First-principles data

## δ-tungsten mononitride, +2% biaxial strain in the (0001) plane
DFT (LDA) results
mean Fermi velocity: 7.104 10⁵ m/s
energy relative to the unstrained cell: 16.49 meV/atom
mean in-plane stress, positive in tension: 12.93 GPa

## NiAs-type chromium antimonide (space group #194), at 7.5 GPa
DFT (LDA) results
remark: doubtful
mean Fermi velocity: 3.094 10⁵ m/s

## Eu1 Pt3 (space group #225)
DFT-PBEsol results
mean Fermi velocity: 1.829 10⁵ m/s
largest spin moment on one atom: 6.292 μB

## NaCl-type terbium nitride, +1.6% uniaxial strain along [111]
DFT-PBEsol results
mean Fermi velocity: 0.659 10⁵ m/s
largest spin moment on one atom: 6.016 μB
experimental value: unstrained TbN (Fm-3m): ordered moment = 7 μB (powder, for Tb, neutron diffraction)